MgCd3Rh4Ge2 [Cm]
functional: r2SCAN
theoretical energy band gap: 0.00 eV

HfRuN [P4/nmm, No. 129]
functional: HSE06
theoretical energy band gap: 0.00 eV

chalcopyrite CuInSe2, at 4 GPa
functional: r2SCANh
theoretical energy band gap: 0.78 eV
measured: CuInSe2 (chalcopyrite, I-42d) at ambient pressure: band gap 1.02 eV (300 K)

WSSe [R3m, No. 160], (0001)-plane biaxial strain: +1%
functional: HSE06+D3(BJ)
theoretical energy band gap: 1.23 eV
measured: WSSe (R3m): optical gap 1.77 eV (film, 1 layer, 295 K, micro-photoluminescence peak)

InAsO2 [R-3m, No. 166], using the InScO2 cell parameters
functional: HSE06
theoretical energy band gap: 0.00 eV

FeCoB2 [Imm2, No. 44]
functional: HISS
theoretical energy band gap: 0.00 eV

Pd4AuIn [C2/m, No. 12], at 6 GPa
functional: HSE06
theoretical energy band gap: 0.00 eV

β-Si3N4, +3.38% shear, axes [0001] and [11-20]
functional: N12-SX
theoretical energy band gap: 6.08 eV
measured: unstrained Si3N4 (amorphous): band gap 5.0 eV (stoichiometric)

Si2Ge3C [Imm2, No. 44], (001)-plane biaxial strain: -0.5%
functional: LDA
theoretical energy band gap: 0.00 eV

Ba5Ta4O15 [P-3m1], +1.6% uniaxial strain along [1-100]
functional: r2SCAN50
theoretical energy band gap: 7.89 eV
measured: unstrained Ba5Ta4O15 (P-3m1): band gap 3.98 eV (powder, UV-vis diffuse reflectance)

Au2Cu [I4/mcm, No. 140]
functional: HSE06
theoretical energy band gap: 0.00 eV

Ti4GeSi [I422]
functional: HSE06
theoretical energy band gap: 0.00 eV

CuGaC4PN3 [R3m, No. 160]
functional: DD-r2SCANH
theoretical energy band gap: 6.08 eV

CsAcTeSe [R3m, No. 160], uniaxial [11-20] strain of +1%, laterally clamped
functional: PBEsol
theoretical energy band gap: 1.90 eV

YAgTe2 [P-3m1, No. 164]
functional: LDA
theoretical energy band gap: 0.49 eV

Bi-IV [Cmce, No. 64]
functional: HSE06
theoretical energy band gap: 0.00 eV
measured: Bi (phase not stated): band gap 0.8 eV (monolayer, planar honeycomb bonded to SiC(0001), topologically nontrivial gap)